{"compound": "germanium disulphide (GeS2)", "system": "two-dimensional (2D) nanosheet, +3% uniaxial strain in its plane, at right angles to a shortest lattice vector", "method": "HSE06@PBE", "ionization energy [eV]": 6.34}
{"compound": "Pb2SnI6", "space_group": "No. 156", "system": "+4.5% biaxial strain in the (0001) plane", "method": "MS2", "theoretical smallest direct gap [eV]": 2.137}
{"compound": "FeCoPt2B4", "space_group": "No. 6", "system": "+1.6% biaxial strain in the (100) plane", "method": "DFT (LDA)", "volume [Å³ per atom]": 9.2}
{"compound": "H2MnO2", "system": "two-dimensional (2D) nanosheet", "method": "DFT-HSE06", "largest spin moment on one atom [μB]": 4.603}
{"compound": "PdSe2", "space_group": "Pbca", "method": "rev-vdW-DF2", "remark": "doubtful: the cell's symmetry or starting geometry may have kept it from a lower structure", "density [g/cm³]": 7.274, "mean distance to the nearest neighbour [Å]": 2.509, "lattice constant a [Å]": 6.201, "lattice constant b [Å]": 6.222, "lattice constant c [Å]": 6.258, "mean distance from the Se site to its 3 nearest neighbours [Å]": 2.554, "measured": "density = 6.77 g/cm³ (distorted pyrite-type orthorhombic), a = 5.741, b = 5.866, c = 7.691 Å (powder, on the paper's own axes)"}
{"compound": "HfGe2SiO8", "space_group": "Cmm2", "method": "DFT-PBEsol", "shear modulus (Hill average) [GPa]": 130.5, "Young's modulus (Hill average) [GPa]": 330.8, "hole mass (harmonic mean over directions) [m_e]": 1.579}
{"compound": "CaCuOS", "space_group": "No. 47", "system": "at 15 GPa", "method": "DFT-PBE", "lattice constant a [Å]": 3.301, "lattice constant b [Å]": 4.092, "lattice constant c [Å]": 4.214, "density [g/cm³]": 4.426, "mean distance to the nearest neighbour [Å]": 2.207, "shortest distance from Ca to its first shell of neighbours [Å]": 2.628}
{"compound": "Pb2SSe", "space_group": "R-3m", "system": "+0.5% biaxial strain in the (0001) plane", "method": "DFT-PBE", "remark": "without LO-TO splitting", "highest zone-center phonon [cm⁻¹]": 183}
{"compound": "SiGe", "space_group": "P3m1", "system": "+0.75% shear strain between [1-100] and [0001]", "method": "DFT (LDA)", "energy relative to the unstrained cell [meV/atom]": 0.175, "shear stress [GPa]": 0.362}
{"compound": "ScY2AlN4", "space_group": "No. 111", "method": "DFT-PBEsol", "bulk modulus [GPa]": 138}
{"compound": "zinc-blende gallium monophosphide", "method": "PET-MAD-S 1.6+D3(BJ) (machine-learned potential)", "volume [Å³ per atom]": 19.9, "measured": "volume = 20.24 Å³/atom (diffraction)"}
{"compound": "HfTiO4", "space_group": "C2", "system": "+1% biaxial strain in the (001) plane", "method": "B3LYP", "theoretical band gap [eV]": 4.37, "measured": "HfTiO4 (orthorhombic, Pbcn): optical gap = 3.42 eV (nanostructure, nanocrystalline sputtered film, allowed indirect transition, optical transmission)"}
{"compound": "h-boron nitride", "space_group": "No. 194", "system": "started as P63/mmc", "method": "PET-OMat-S (machine-learned potential)", "remark": "doubtful: it includes the strain energy of another functional's geometry", "energy relative to the P-6m2 structure [meV/atom]": 9.46}
{"compound": "Co3Au5", "space_group": "No. 99", "method": "DFT-r2SCAN", "density of states within about 0.2 eV of the Fermi level [states/eV per atom]": 0.529, "spin polarisation near the Fermi level [%]": -44.66, "largest spin moment on one atom [μB]": 2.143}
{"compound": "NbSi3C4", "space_group": "No. 115", "method": "MACE-MPA-0 (machine-learned potential)", "remark": "without LO-TO splitting", "highest zone-center phonon [cm⁻¹]": 733}
{"compound": "Ta2W2Mo3", "space_group": "No. 12", "system": "-2.4% biaxial strain in the (001) plane", "method": "DFT-r2SCAN", "volume [Å³ per atom]": 16.0}
{"compound": "BaCdAsF", "space_group": "No. 129", "method": "DFT-r2SCAN", "theoretical band gap [eV]": 1.30}
{"compound": "CsPbClBr2", "space_group": "No. 123", "method": "DFT (LDA)", "remark": "without LO-TO splitting", "highest zone-center phonon [cm⁻¹]": 184}
{"compound": "WMoSSe3", "space_group": "No. 156", "system": "-2.25% biaxial strain in the (0001) plane, other dimensions held", "method": "PBE+D3(BJ)", "hole mass (harmonic mean over directions) [m_e]": 0.979, "energy relative to the unstrained cell [meV/atom]": 16.20, "mean in-plane stress, positive in tension [GPa]": -6.155}
{"compound": "cubic strontium nickel tungstate", "system": "-1.6% biaxial strain in the (111) plane", "method": "DFT-PBEsol", "remark": "doubtful", "hole mass (harmonic mean over directions) [m_e]": 0.692}
{"compound": "ZrPCl", "space_group": "No. 156", "system": "+0.8% biaxial strain in the (0001) plane", "method": "DFT (LDA)", "volume [Å³ per atom]": 22.3}
{"compound": "ErNbMo2", "space_group": "No. 10", "system": "on the lattice of ZrNbMo2", "method": "DFT-PBEsol", "magnetic moment [μB per atom]": 0.68}
{"compound": "W2S3Se", "space_group": "No. 8", "system": "at 3 GPa", "method": "PBE0@PBE", "theoretical smallest direct gap [eV]": 2.617}
{"compound": "ScGaAl2N4", "space_group": "No. 6", "system": "+4.5% biaxial strain in the (010) plane", "method": "DFT-PBEsol", "remark": "doubtful", "hole mass (harmonic mean over directions) [m_e]": 1.267}